{"compound": "tetragonal Au4CsKRb2", "space_group": "P4/mmm", "method": "DFT-PBE", "ρ_calc [g/cm3]": 5.15, "energy above the lowest-energy combination of other phases [meV atom⁻¹]": 31, "energy of cohesion [eV per atom]": 2.17}
{"compound": "rhombohedral CeCl6Na2", "space_group": "R-3", "method": "r²SCAN+rVV10", "net spin moment [μB/atom]": 0.00}
{"compound": "orthorhombic lanthanum vanadium trioxide", "method": "r²SCAN+U", "ρ_calc [g/cm3]": 6.49}
{"compound": "tetragonal CoF6KNi", "space_group": "P4/nmm", "method": "r²SCAN+U", "ρ_calc [g/cm3]": 3.71}
{"compound": "orthorhombic diiodine tetroxide (IO2)", "space_group": "Fdd2", "method": "r²SCAN+D4", "net spin moment [μB/atom]": 0.00}
{"compound": "Y(BH4)H2", "space_group": "P-3", "method": "DFT-PBE", "heat of formation [eV per atom]": -0.32}
{"compound": "tetragonal GeInTeZr", "space_group": "P4/nmm", "method": "DFT-r2SCAN", "bulk modulus K [GPa]": 61}
{"compound": "Sr5I2O12", "space_group": "P1", "method": "DFT-PBE", "net spin moment [μB/atom]": 0.00}
{"compound": "hexagonal AcCl2F", "space_group": "P63/mmc", "method": "optB86b-vdW", "volume [Å³/atom]": 25.6}
{"compound": "orthorhombic ClIS2Sc2", "space_group": "Pmm2", "method": "r²SCAN+D3", "ρ_calc [g/cm3]": 3.35, "energy above the lowest-energy combination of other phases [meV atom⁻¹]": 4}
{"compound": "cubic NPt2Zr4", "space_group": "Fd-3m", "method": "DFT-r2SCAN", "net spin moment [μB/atom]": 0.00}
{"compound": "tetragonal Hf2MnTe2", "space_group": "I4/mmm", "system": "no spin", "method": "r²SCAN+rVV10", "volume [Å³/atom]": 22.3}
{"compound": "orthorhombic Ca2H2NaSb", "space_group": "Cmcm", "method": "DFT-r2SCAN", "volume [Å³/atom]": 21.4}
{"compound": "Li4Y2GaSi", "space_group": "Pmma", "method": "DFT-PBE", "ρ_calc [g/cm3]": 3.02, "energy above the lowest-energy combination of other phases [meV atom⁻¹]": 36, "energy of cohesion [eV per atom]": 3.11, "DOS at E_F [per eV per atom]": 0.55}
{"compound": "rhombohedral ClLi3S", "space_group": "R3m", "method": "DFT-r2SCAN", "volume [Å³/atom]": 17.5}
{"compound": "tetragonal Al2F8FrRb", "space_group": "P4/mmm", "method": "DFT-r2SCAN", "ρ_calc [g/cm3]": 4.76, "energy above the lowest-energy combination of other phases [meV atom⁻¹]": 52}
{"compound": "orthorhombic barium magnesium tetrafluoride (BaMgF4)", "space_group": "Cmc21", "measured": "volume = 14.50 Å³/atom (200 K, diffraction)", "method": "DFT-HSE06", "volume [Å³/atom]": 14.8}
{"compound": "orthorhombic B2IrOs", "space_group": "Imm2", "method": "DFT-r2SCAN", "ρ_calc [g/cm3]": 15.99, "energy above the lowest-energy combination of other phases [meV atom⁻¹]": 32, "energy of cohesion [eV per atom]": 7.14, "DOS at E_F [per eV per atom]": 0.23}
{"compound": "YbAuIn2", "space_group": "Cmcm", "method": "DFT-PBE", "net spin moment [μB/atom]": 0.00}
{"compound": "monoclinic Ba3O7Ti2", "space_group": "C2", "method": "DFT-r2SCAN", "heat of formation [eV per atom]": -3.26}
{"compound": "orthorhombic BCo2FeO6", "space_group": "Pnma", "method": "r²SCAN+U", "heat of formation [eV per atom]": -1.61}
{"compound": "K6Ni5Mn6O23", "space_group": "P1", "method": "r²SCAN+U", "volume [Å³/atom]": 12.7}
{"compound": "orthorhombic As2GeLi2", "space_group": "Ibam", "method": "DFT-r2SCAN", "net spin moment [μB/atom]": 0.00}
{"compound": "Y7Te8I5", "space_group": "Cm", "method": "DFT-HSE06", "theoretical band-gap energy [eV]": 1.39}
{"compound": "monoclinic Cl6GdRb3", "space_group": "P21/c", "method": "r²SCAN+rVV10", "heat of formation [eV per atom]": -2.48}
{"compound": "tetragonal AsCdFO2", "space_group": "P4/nmm", "method": "DFT-r2SCAN", "heat of formation [eV per atom]": -1.45}
{"compound": "tetragonal Ac2LiO6Ta", "space_group": "I4/m", "method": "DFT-r2SCAN", "ρ_calc [g/cm3]": 9.26, "energy above the lowest-energy combination of other phases [meV atom⁻¹]": 7, "energy of cohesion [eV per atom]": 6.75}
{"compound": "monoclinic Cl2F6Mg2Zr", "space_group": "C2/m", "method": "DFT-r2SCAN", "ρ_calc [g/cm3]": 2.67, "energy above the lowest-energy combination of other phases [meV atom⁻¹]": 58, "energy of cohesion [eV per atom]": 4.98}
{"compound": "tetragonal AlLi3P2", "space_group": "I-42d", "measured": "AlLi3P2 (orthorhombic, Cmce): band gap = 2.75 eV (approximate value)", "method": "DFT-HSE06", "theoretical band-gap energy [eV]": 2.12}
{"compound": "orthorhombic B2IrTa2", "space_group": "Pnnm", "system": "no spin", "method": "DFT-PBE", "heat of formation [eV per atom]": -0.72}
{"compound": "triclinic CsNO3Zr2", "space_group": "P-1", "method": "r²SCAN+rVV10", "bulk modulus K [GPa]": 72}
{"compound": "rhombohedral strontium carbonate (SrCO3)", "space_group": "R3m", "method": "DD-r²SCANH with spin-orbit coupling", "theoretical band-gap energy [eV]": 8.59}